{"formula": "Y2Ir3PdGa4", "sg": "#115", "case": "neutral vacancy on the Ga sublattice (site 1 of 3), 30-atom supercell", "xc": "DFT-LDA", "density of states within about 0.4 eV of the Fermi energy [states/eV per atom]": 0.509}
{"formula": "Ti3Ni4", "sg": "#148", "case": "Zr-on-Ni substitution (8-fold site), 6.25% Zr substitution", "xc": "vdW-DF2", "density of states within about 0.4 eV of the Fermi energy [states/eV per atom]": 1.000}
{"formula": "Hf5Si3", "sg": "#193", "case": "Bi-on-Si substitution, 1 out of 12", "xc": "mBEEF", "density of states within about 0.4 eV of the Fermi energy [states/eV per atom]": 0.488}
{"formula": "TiTa2W5", "sg": "I4/mmm", "xc": "BEEF-vdW", "density of states within about 0.4 eV of the Fermi energy [states/eV per atom]": 0.884}
{"formula": "AlB2-type MnB2", "sg": "P6/mmm", "expt.": "ordered moment 2.6 μB (for Mn, by neutron diffraction)", "xc": "HSE06 hybrid DFT", "remark": "not the ground state; doubtful: it relaxed to a cell whose proportions differ from the given one's by over 8%", "density of states within about 0.4 eV of the Fermi energy [states/eV per atom]": 0.272, "spin polarization ratio near the Fermi energy [%]": 22.35, "maximum spin magnetic moment on a single atom [μB]": 3.988}
{"formula": "Mg2Ir5GaB2", "sg": "#127", "case": "Au-on-Ir substitution (4-fold site), 1 out of 20", "xc": "DFT (PBEsol)", "remark": "doubtful", "density of states within about 0.4 eV of the Fermi energy [states/eV per atom]": 0.266}
{"formula": "CuAl2-type Ta2Ni", "sg": "I4/mcm", "case": "In substituting for Ta, 1 in 16", "xc": "HSE06 hybrid DFT", "density of states within about 0.4 eV of the Fermi energy [states/eV per atom]": 0.646}
{"formula": "Ti16Cu2Ag9", "sg": "Fmm2", "case": "middle pair", "xc": "HSE06 hybrid DFT", "density of states within about 0.4 eV of the Fermi energy [states/eV per atom]": 0.478}
{"formula": "MgSc2Al9", "sg": "#123", "case": "Hf-on-Sc substitution, 1 out of 8", "xc": "DFT (PBEsol)", "density of states within about 0.4 eV of the Fermi energy [states/eV per atom]": 0.393}
{"formula": "TiNiCuAl", "sg": "#44", "xc": "BLYP", "density of states within about 0.4 eV of the Fermi energy [states/eV per atom]": 0.531}
{"formula": "Zr4NiSn", "sg": "P4/mcc", "case": "neutral Ni vacancy, 24-atom cell", "xc": "DFT-LDA", "density of states within about 0.4 eV of the Fermi energy [states/eV per atom]": 1.208}
{"formula": "Heusler MnCo2Si", "case": "Ca-on-Mn substitution, 1 out of 8", "xc": "r2SCAN meta-GGA", "density of states within about 0.4 eV of the Fermi energy [states/eV per atom]": 0.324, "spin polarization ratio near the Fermi energy [%]": 79.49, "total magnetization of the cell [μB]": 35, "maximum spin magnetic moment on a single atom [μB]": 3.230}
{"formula": "La2Pt2Mg", "sg": "#127", "xc": "DFT-LDA", "density of states within about 0.4 eV of the Fermi energy [states/eV per atom]": 0.691, "Voigt–Reuss–Hill shear modulus [GPa]": 29.56, "aggregate Young's modulus Y (VRH) [GPa]": 79.86, "c11 [GPa]": 109.5, "c12 [GPa]": 70.19, "c13 [GPa]": 79.02}
{"formula": "BaPd3Ga2", "sg": "#191", "case": "neutral vacancy on the Ga sublattice, 36-atom supercell", "xc": "r2SCAN+SOC", "density of states within about 0.4 eV of the Fermi energy [states/eV per atom]": 0.309}
{"formula": "2H-niobium disulphide", "sg": "#194", "case": "La-on-Nb substitution, 1 out of 8", "xc": "optB88-vdW", "density of states within about 0.4 eV of the Fermi energy [states/eV per atom]": 0.648}
{"formula": "cubic Laves phase ZrCo2", "case": "neutral vacancy on the Zr sublattice, 24-atom supercell", "xc": "v2-sregTM", "density of states within about 0.4 eV of the Fermi energy [states/eV per atom]": 1.353}
{"formula": "AuIn2", "sg": "Fm-3m", "case": "Ni substituting for In, 1 in 16", "xc": "vdW-DF-C09", "density of states within about 0.4 eV of the Fermi energy [states/eV per atom]": 0.445}
{"formula": "Al4Hf2ZrC6", "sg": "#160", "xc": "AM05", "density of states within about 0.4 eV of the Fermi energy [states/eV per atom]": 0.137}
{"formula": "Fe2B3", "sg": "P63/mmc", "case": "Ni substituting for Fe, 25% Ni", "xc": "AM05", "density of states within about 0.4 eV of the Fermi energy [states/eV per atom]": 0.399}
{"formula": "ScCu9In2", "sg": "C2/m", "xc": "r2SCAN+rVV10+SOC", "density of states within about 0.4 eV of the Fermi energy [states/eV per atom]": 0.461}
{"formula": "MnPt12In3", "sg": "P4/mmm", "case": "Al substituting for In (site 1 of 2), 1 in 6", "xc": "r2SCAN meta-GGA", "density of states within about 0.4 eV of the Fermi energy [states/eV per atom]": 0.657, "spin polarization ratio near the Fermi energy [%]": 8.74, "total magnetization of the cell [μB]": 8.944, "maximum spin magnetic moment on a single atom [μB]": 4.141}
{"formula": "TaTiAl2", "sg": "#123", "xc": "BEEF-vdW", "density of states within about 0.4 eV of the Fermi energy [states/eV per atom]": 0.674}
{"formula": "Ti5Si4", "sg": "P41212", "case": "Zr substituting for Ti (14-fold site), 1 in 20", "xc": "DFT (PBEsol)", "density of states within about 0.4 eV of the Fermi energy [states/eV per atom]": 0.624}
{"formula": "L12 titanium trialuminide", "case": "Fe-on-Ti substitution, 1 out of 8", "xc": "HSE06 hybrid DFT", "density of states within about 0.4 eV of the Fermi energy [states/eV per atom]": 0.410, "spin polarization ratio near the Fermi energy [%]": -7.13, "total magnetization of the cell [μB]": 4.209, "maximum spin magnetic moment on a single atom [μB]": 3.026}
{"formula": "Ti3Ta2C4", "sg": "#12", "xc": "DFT (PBEsol)", "density of states within about 0.4 eV of the Fermi energy [states/eV per atom]": 0.328}
{"formula": "ZrPd6Ga", "sg": "P4/mmm", "case": "Ag substituting for Pd (next to 2 Ga, 8 Pd and 2 Zr), 1 in 24", "xc": "r2SCAN meta-GGA", "remark": "doubtful", "density of states within about 0.4 eV of the Fermi energy [states/eV per atom]": 0.305}
{"formula": "Sc2NiAl8", "sg": "#123", "case": "neutral Ni-on-Al antisite defect (site 3 of 3), 44-atom supercell", "xc": "r2SCAN meta-GGA", "density of states within about 0.4 eV of the Fermi energy [states/eV per atom]": 0.305}
{"formula": "CaTaPd6", "sg": "#123", "xc": "DFT (PBEsol)", "remark": "doubtful", "density of states within about 0.4 eV of the Fermi energy [states/eV per atom]": 0.332}
{"formula": "Cr3GaN", "sg": "R-3m", "case": "Cd substituting for Ga, 1 in 7", "xc": "mBEEF", "density of states within about 0.4 eV of the Fermi energy [states/eV per atom]": 0.885}
{"formula": "Y5Au2Sb", "sg": "I4/mcm", "xc": "DFT (PBEsol)", "density of states within about 0.4 eV of the Fermi energy [states/eV per atom]": 0.899}
{"formula": "MoPt2Ge3", "sg": "#26", "case": "neutral vacancy on the Ge sublattice (next to 2 Ge, 1 Mo and 5 Pt), 24-atom supercell", "xc": "HSE06 hybrid DFT", "density of states within about 0.4 eV of the Fermi energy [states/eV per atom]": 0.251}
{"formula": "La2Ti13Se12", "sg": "#1", "case": "middle dopant pair", "xc": "optPBE-vdW", "density of states within about 0.4 eV of the Fermi energy [states/eV per atom]": 0.793}